DFT results

Crystal; Space group; System; Theory; Remark; Result; experiment
rock-salt CaS; Fm-3m; -; PBEsol; -; unit-cell edge length a 5.632 angstrom; a = 5.695 Å (powder, 298 K)
monoclinic nickel(II) metaphosphate; C2/c; Vac_{Ni} (q = 0) defect (site 2 of 2), 36-atom simulation cell, with respect to the elemental phases; r2SCAN; doubtful; ΔE_f 6.02 eV; -
monoclinic InAlSc4N6; C2; -; PBE; -; "mass density 4.978 g/cm³; avg. NN distance r_NN 2.182 angstrom; unit-cell edge length a 5.508 angstrom; b lattice parameter 9.542 angstrom; c 5.467 angstrom; ∠(a, c) of the conventional cell 109.6 degrees"; -
tetragonal Ca3BN3; P4/mmm; -; HSE06@PBE; -; calculated lowest direct band-gap energy E_dir 1.597 eV; -